* ordered MgS<sub>0.8</sub>Te<sub>0.2</sub> [R-3m]: DFT (PBEsol) volume 19 Å3/atom
* Sn<sub>2</sub>ZnGeO<sub>4</sub> [Cm], biaxially strained by -2.4% in the (100) plane: DFT-LDA calculated minimum vertical band gap 1.670 eV
* PdFe<sub>2</sub>Ru [P4/mmm], uniaxially strained by -2.4% along [100]: DFT (PBEsol) (remark: doubtful) magnetization M 0.0 μB per atom
* Ta4NbC5 [I4/mmm], +2.4% shear strain between [001] and [110]: PW91 DOS near E<sub>F</sub> (about ±0.2 eV) 0.324 states/eV per atom
* ZrHfGeSiO<sub>8</sub> [I-4], uniaxially strained by +0.75% along [100]: DFT (PBE) (remark: doubtful) m<sub>e</sub>* 1.56 m₀
* RuIrCo [P3m1]: vdW-DF-C09 magnetization M 0.0 μB per atom
* strontium stannate (SrSnO<sub>3</sub>) [P4/mbm]: DFT-LDA harmonic mean of the directional hole effective masses 0.943 m₀
* GeSb<sub>2</sub>S<sub>4</sub>, two-dimensional (2D) nanosheet: DFT (PBE) (remark: doubtful) ionization potential (IP) 5.1 eV
* ordered Hf<sub>0.5</sub>Ti<sub>0.5</sub>Se<sub>2</sub>, two-dimensional (2D) nanosheet: PW91+SOC (remark: doubtful) DOS near E<sub>F</sub> (about ±0.2 eV) 0.143 states/eV per atom
* Zn<sub>2</sub>RhLi [Fm-3m]: MS2 (remark: doubtful: it includes the strain energy of another functional's geometry) ΔH<sub>f</sub> -0.4 eV atom⁻¹
* nickel monoaluminide (NiAl) [P-6m2]: DFT (PBE) (remark: without LO-TO splitting) top zone-centre optical mode 358 1/cm
* La2Ru6InSi3 [Pmm2], -3% uniaxial strain along [001]: DFT (PBEsol) average transverse strain 1.039 %
* thorium diantimonide (ThSb<sub>2</sub>) [P4/nmm]: r2SCAN meta-GGA volume 30 Å3/atom; vs lab value: volume 28.97 Å³/atom (diffraction)
* In<sub>3</sub>Sc<sub>2</sub>Y<sub>3</sub>N<sub>8</sub> [Pm], uniaxial strain ∥ [010]: +3%, transverse dimensions constant: DFT (PBE) (remark: doubtful) strain energy 8.051 meV atom⁻¹
* NiPd<sub>2</sub>Mn [Pmm2], applied [100]–[010] shear of +5.4%: DFT (PBEsol) mean NN distance 2.549 angstrom, longest Mn bond length in the first coordination shell 2.866 angstrom
* layered TiLiO<sub>2</sub>, uniaxially strained by -0.8% along [1-100]: DFT (PBEsol) electronic DOS g(E<sub>F</sub>) 0.367 states/eV per atom, mean carrier speed at the Fermi energy 4.610 10⁵ m/s, strain energy 0.588 meV atom⁻¹, uniaxial stress (+ tensile, − compressive) -2.418 GPa
* NbHfCN [P-6m2]: DFT (PBEsol) DOS near E<sub>F</sub> (about ±0.2 eV) 0.382 states/eV per atom, mean carrier speed at the Fermi energy 6.051 10⁵ m/s
* TaTi [P4/mmm]: AM05 volume 17 Å3/atom
* PdSe [P42/mmc]: DFT-LDA volume 21 Å3/atom; vs lab value: PdSe (P42/mbc): volume 19.50 Å³/atom (153 K, diffraction)
* Ag5PS4Cl2 [Amm2]: DFT (PBEsol) calculated minimum vertical band gap 1.487 eV
* Si2CGe [P3m1], -1% biaxial strain in the (10-10) plane: PET-OMAD-S (machine-learned potential) volume 15 Å3/atom
* Al<sub>3</sub>Rh [Pm-3m], uniaxially strained by +1% along [111]: PET-OMat-S (machine-learned potential) lowest ω<sub>opt</sub>(Γ) (< 0 if imaginary) 109.6 1/cm
* SnMgO<sub>2</sub> [Amm2]: PBE+D3(BJ) m<sub>e</sub>* 0.23 m₀
* K4ZnP2 [C2221], +4.5% equibiaxial strain in (001): r2SCAN meta-GGA longest Zn bond length in the first coordination shell 2.196 angstrom, lattice strain Δd/d<sub>0</sub> of the (001) planes -2.513 %
* In3AlP3As [P3m1], +1.5% uniaxial strain along [0001]: DFT (PBEsol) m<sub>e</sub>* 0.06 m₀
* Ba2SrCaTi4O12 [I4/mmm], -1% biaxial strain in the (110) plane: PBE0 calculated band gap 4.1 eV
* GaInSe<sub>3</sub> [Cm]: PET-MAD-S 1.6 (machine-learned potential) (remark: doubtful: it relaxed to a cell whose proportions differ from the given one's by over 8%) isotropic shear modulus μ (Hill approximation) 15.69 GPa, isotropic Young's modulus in the Voigt–Reuss–Hill (VRH) scheme 40.57 GPa, Poisson's ratio (Voigt–Reuss–Hill average) 0.293, speed of sound (longitudinal, polycrystalline) 3.128 km/s, isotropic aggregate V<sub>S</sub> 1.692 km/s, Θ<sub>D</sub> (elastic) 190.9 K
* GaBO2S [Ima2], +3.6% shear strain between [010] and [001]: DFT (PBEsol) (remark: doubtful) harmonic mean of the directional hole effective masses 2.820 m₀
* MoW<sub>2</sub>O<sub>9</sub> [Cmmm]: r2SCAN meta-GGA a-axis length 7.405 angstrom, cell length b 12.80 angstrom, cell parameter along the c axis 3.804 angstrom, D<sub>calc</sub> 5.598 g/cm3, mean NN distance 1.902 angstrom
* MoTaSe<sub>4</sub> [P-6m2]: DFT (PBE) (remark: doubtful: it includes the strain energy of another functional's geometry) ΔH<sub>f</sub> -0.7 eV atom⁻¹
* ZnMg<sub>2</sub>O<sub>3</sub> [P-3m1], uniaxially strained by -1% along [0001]: DFT-LDA calculated band gap 3.0 eV
* Hf3SnO8 [Fmm2]: DFT (PBE) harmonic mean of the directional hole effective masses 1.485 m₀